Simulation summary

antifluorite Rb2S in Fm-3m, at 3 GPa / HSE06@PBE / computed E_gap: 3.3 eV
InLiTe2 in P3m1, +2.25% biaxial strain in the (0001) plane / DFT (PBEsol) / a-axis length: 4.609 angstrom / c-axis length: 7.147 angstrom / theoretical density: 4.761 g/cc / mean nearest-neighbour distance: 2.739 angstrom / shortest Te–neighbor distance in the first coordination shell: 2.681 angstrom / maximum distance from Te to its first-shell neighbors: 2.929 angstrom; vs experimental value: unstrained InLiTe2 (tetragonal, I-42d): density 4.87 g/cm³
ordered Sn0.5Si0.5O2 in Cc / MACE-MPA-0 (machine-learned potential) (remark: without LO-TO splitting) / ω_max(Γ): 1033 cm⁻¹
CuScRbN2 in P-4m2 / MACE-MPA-0 (machine-learned potential) / Voigt–Reuss–Hill shear modulus: 15.07 GPa / Hill-averaged Young's modulus: 41.39 GPa / c11: 80.77 GPa / c12: 75.06 GPa / c13: 22.49 GPa / c33: 93.05 GPa
SrHF in F-43m / DFT (PBEsol) / low-frequency dielectric constant: 8
GaInO3 in R3c, +1.6% uniaxial strain along [11-20], other dimensions held / DFT (PBEsol) / mean nearest-neighbour distance: 1.986 angstrom / shortest Ga–neighbor distance in the first coordination shell: 1.947 angstrom / maximum distance from Ga to its first-shell neighbors: 2.134 angstrom
Ca4Co13B4 in Cmmm / DFT (PBE) / net spin moment: 0.7 μ_B/atom
ZrSnHf2Si4O16 in Immm, -2.4% biaxial strain in the (001) plane / PET-MAD-S 1.6 (machine-learned potential) / V/N: 10 Å³ per atom
ScY3O6 in R3 / DFT (PBEsol) (remark: doubtful) / directionally averaged hole effective mass (harmonic mean): 1.553 m₀
SnPdAg2 in Pm, -0.5% biaxial strain in the (100) plane / DFT (r2SCAN) / density of electronic states g(E) within roughly 0.2 eV on either side of the Fermi level: 0.344 states/eV per atom / energy difference ΔE with respect to the unstrained lattice: 0.357 meV per atom / mean biaxial stress (tension positive): -0.736 GPa
PbCsI3 in Pm-3m / GW (G0W0 from PBE) / computed E_gap: 1.9 eV
ordered Mg0.5Zn0.5O in C2 / DFT (PBEsol) / shortest Mg–neighbor distance in the first coordination shell: 1.965 angstrom / maximum distance from Mg to its first-shell neighbors: 1.976 angstrom
ordered Zr0.25Ti0.75O2 in P2 / DFT (PBEsol) (remark: doubtful) / effective mass of electrons: 4.42 m₀
Al2NiTa in I4/mmm, at 4.5 GPa / PET-OMAD-S (machine-learned potential) (remark: doubtful: it relaxed to a cell whose proportions differ from the given one's by over 8%) / V/N: 14 Å³ per atom
BiCs2SbTe4 in C2/m / DFT (PBEsol) / θD from the mean sound velocity: 156.4 K
Mn2LuCaO6 in Pmc21 / DFT (r2SCAN) / net spin moment: 0.7 μ_B/atom
TiAl2BaO6 in R32, at 4 GPa / DFT (PBE) / V/N: 11 Å³ per atom
K3As in Fm-3m / DFT-LDA / computed E_gap: 0.7 eV
Ni6MoNb in P-6m2 / DFT-LDA / enthalpy of formation: -0.2 eV/atom
chalcopyrite MgSiN2 in I-42d, +1% uniaxial strain along [001] / revPBE / computed min. direct gap: 3.735 eV; vs experimental value: MgSiN2 (Pna21): smallest direct gap 6.35 eV (film, optical transmittance)
NbTiIr4 in F-43m / DFT (PBEsol) / density of electronic states g(E) within roughly 0.2 eV on either side of the Fermi level: 1.321 states/eV per atom
MoAl in P3m1 / TPSS / density of electronic states g(E) within roughly 0.2 eV on either side of the Fermi level: 0.886 states/eV per atom
alpha-Si3N4 / LAK / computed min. direct gap: 5.808 eV; vs experimental value: optical gap 5.6 eV (powder, diffuse reflectance edge)
Al8Fe4Zr in I4/mmm, no spin / WC (remark: doubtful: the average over energy may be far from the value at the Fermi level itself, and can even change the other way) / density of electronic states g(E) within roughly 0.4 eV on either side of the Fermi level: 0.957 states/eV per atom
CaHf2O5 in Cmcm / DFT (PBEsol) / computed min. direct gap: 4.721 eV
IrLi2O3 in C2/m, +2% uniaxial strain along [001] / vdW-DF-cx / maximum local spin moment: 0.548 μB / energy difference ΔE with respect to the unstrained lattice: 0.762 meV per atom / uniaxial stress (tension positive): 0.986 GPa; vs experimental value: IrLi2O3 (Fddd): ordered moment 0.47 μB (for Ir, for a moment that rotates on an ellipse, at 5.6 K, by neutron diffraction, on a powder)
Ga2InSbAs2 in P3m1 / DFT (PBE) / c44: 26.57 GPa / νH: 0.263 / empirical-model Hv: 4.230 GPa / aggregate compressional wave velocity VP: 4.079 km s⁻¹ / transverse wave speed cT in a polycrystalline solid: 2.314 km s⁻¹ / θD from the mean sound velocity: 252.8 K
AlB2-type YB2 in P6/mmm, +0.75% uniaxial strain along [1-100] / DFT (PBEsol) / computed E_gap: 0.0 eV; vs experimental value: unstrained YB2 (P6/mmm): band gap 0 eV (metallic, no gap)
SbI3, free-standing 2D crystal / DFT (r2SCAN) / directionally averaged hole effective mass (harmonic mean): 1.542 m₀
Zn6YKP5 in I4mm / SevenNet-0 (machine-learned potential) / lowest zone-centre optic mode frequency (negative when imaginary): -52.26 cm⁻¹
TaLuO4 in P-4m2, at 4.5 GPa / PET-OMat-S (machine-learned potential) / V/N: 11 Å³ per atom; vs experimental value: TaLuO4 (P2/c) at ambient pressure: volume 11.92 Å³/atom (diffraction)
Se in P3121, +3% biaxial strain in the (0001) plane / DFT-LDA / directionally averaged hole effective mass (harmonic mean): 0.276 m₀; vs experimental value: unstrained Se (trigonal, P3121): hole mass 1.4 m_e (density-of-states)